When lithium fluoride [Immm] is calculated with r²SCAN+rVV10, the formation energy from the elements is -3.14 eV per atom. In experiments on LiF (Fm-3m), the formation enthalpy is -612 kJ/mol (standard enthalpy).
We ran r²SCAN+U on cubic perovskite lanthanum chromite and found that its largest site-resolved magnetic moment is 2.31 Bohr magnetons, its magnetization is 0.00 T and its E(lowest non-FM order) − E(FM) is -128 meV per magnetic atom. As measured, LaCrO3 (Pnma) has an ordered moment of 2.45 μB (for Cr, 4.2 K).
When SiAs2 [P-3m1] is calculated with r²SCAN+rVV10, the atomic volume is 18.2 Å³ per atom. Measurements on SiAs2 (Pa-3) find a volume of 18.21 Å³/atom (diffraction).
When CoF₅Tl₂ [P4/mmm] is calculated with r²SCAN+U, the theoretical density is 6.29 g/cm^3 and the energy relative to the most stable decomposition products is 65 meV atom⁻¹.
We ran DFT (PBE) on I₃N₃Na₄ [P3̄m1] and found that its magnetization M is 0.00 Bohr magnetons per atom.
We ran DFT (PBE) on Br₃Li₅Se [P3m1] and found that its atomic volume is 23.4 Å³ per atom.
We ran DFT (PBE) on aluminum metaborate [C222₁] and found that its formation energy from the elements is -2.51 eV per atom.
We ran r2SCAN meta-GGA on lithium metaborate [R3̄m] and found that its formation energy from the elements is -1.79 eV per atom. Experiment gives LiBO2 (P21/c) a formation enthalpy of -1032.2 kJ/mol (298.15 K).